Sb2Se2Te (#160) was studied in DFT-HSE06 (remark: doubtful: the step to a band edge, which was taken from another method's bands, may not hold here), where its theoretical lowest direct band-gap energy E_dir equals 0.270 eV.
Within HSE06@PBE, Ga3AlN4 (#156) (-1.5% uniaxial strain along [0001]) is found to have a theoretical lowest direct band-gap energy E_dir of 3.534 eV. As measured, Ga3AlN4 (alloy, P63mc) has a band gap of 3.95 eV (film, 106 nm, 300 K, spectroscopic ellipsometry).
Within DFT (LDA), BaZn2As2 (#62) (+1.5% uniaxial strain along [100]) (remark: doubtful: the gap is so narrow that the bands may be crossed or inverted) is found to have a theoretical lowest direct band-gap energy E_dir of 0.100 eV.
Within DFT (LDA), zinc-blende InP (+2% biaxial strain in the (001) plane) is found to have a theoretical lowest direct band-gap energy E_dir of 0.434 eV. In the lab, unstrained InP (zinc blende, F-43m) shows a band gap of 1.34 eV (300 K).
spinel Mg2SiO4 was studied in HSE06+D3(BJ), where its theoretical lowest direct band-gap energy E_dir equals 6.825 eV. Experiment gives Mg2SiO4 (forsterite, Pnma) a band gap of 8.7 eV (300 K, normal-incidence specular reflectance).
HfS2 (#227) (-1% biaxial strain in the (111) plane) was studied in GLLB-SC, where its theoretical lowest direct band-gap energy E_dir equals 1.544 eV.
wurtzite BeSe (P63mc) was studied in GW (G₀W₀@PBE), where its theoretical lowest direct band-gap energy E_dir equals 5.331 eV. In experiments on BeSe (zincblende, F-43m), the smallest direct gap is 5.5 eV (direct gap at zone centre).
AlF3 (#221) (-1.5% uniaxial strain along [001]) was studied in HSE06@PBE, where its theoretical lowest direct band-gap energy E_dir equals 10.88 eV. Measurements on unstrained AlF3 (R-3c) find a band gap of 11.0 eV (approximate value).
GeSi2N4 (Pm) (-0.8% biaxial strain in the (100) plane) was studied in DFT-r2SCAN, where its theoretical lowest direct band-gap energy E_dir equals 4.071 eV.
HgZn3Se2Te2 (Pmm2) (+1% biaxial strain in the (001) plane) was studied in HSE06@PBE, where its theoretical lowest direct band-gap energy E_dir equals 1.105 eV.
Within HSE06@PBE, Sn2GeSi7 (#8) (+1% biaxial strain in the (010) plane) is found to have a theoretical lowest direct band-gap energy E_dir of 1.101 eV.
Within DFT-PBEsol, RbCuH2O2 (C2) is found to have a theoretical lowest direct band-gap energy E_dir of 2.373 eV.
Within DFT-HSE06, NaBiTi2O6 (#146) (-0.8% uniaxial strain along [0001]) is found to have a theoretical lowest direct band-gap energy E_dir of 4.076 eV. Measurements on unstrained Bi0.5Na0.5TiO3 (rhombohedral perovskite, R3c) find a band gap of 3.3 eV.
ZnHfO3 (#161) (+2% biaxial strain in the (11-20) plane) was studied in DFT-PBEsol, where its theoretical lowest direct band-gap energy E_dir equals 3.282 eV.
12R-PbI2 was studied in PBE0, where its theoretical lowest direct band-gap energy E_dir equals 3.511 eV. In the lab, PbI2 (P-3m1) shows a band gap of 2.55 eV (a direct gap, at about 4 K, from the exciton series).
hexagonal CdS (at 3 GPa) was studied in DFT-r2SCAN, where its theoretical lowest direct band-gap energy E_dir equals 1.709 eV. As measured, CdS (greenockite, P63mc) at ambient pressure has a band gap of 2.4 eV.
Pb5SSe2Te2 (R3m) was studied in DFT-HSE06, where its theoretical lowest direct band-gap energy E_dir equals 0.767 eV.
HfSnO4 (#115) was studied in DFT-HSE06, where its theoretical lowest direct band-gap energy E_dir equals 3.394 eV.
Within SCAN, In3Ga2AlP6 (#8) is found to have a theoretical lowest direct band-gap energy E_dir of 1.312 eV.
Within GFN1-xTB (tight binding), SnSi5C6 (#156) (-1% uniaxial strain along [0001]) is found to have a theoretical lowest direct band-gap energy E_dir of 2.583 eV.
Lu2Ge2O5 (#164) was studied in rev-vdW-DF2, where its theoretical lowest direct band-gap energy E_dir equals 0.940 eV.
anatase TiO2 (#141) (at 12 GPa) was studied in HSE03, where its theoretical lowest direct band-gap energy E_dir equals 3.785 eV. Experiment gives TiO2 (anatase, I41/amd) at ambient pressure a smallest direct gap of 3.5 eV.
Within GW (G₀W₀@PBEsol), AlGaO3 (#155) is found to have a theoretical lowest direct band-gap energy E_dir of 6.496 eV. Experimentally, AlGaO3 (alloy, R-3c) has a band gap of 6.45 eV (film, XPS energy-loss onset).
Y2O2Se (#164) (+2% uniaxial strain along [0001]) was studied in GW (G₀W₀@PBE), where its theoretical lowest direct band-gap energy E_dir equals 3.525 eV.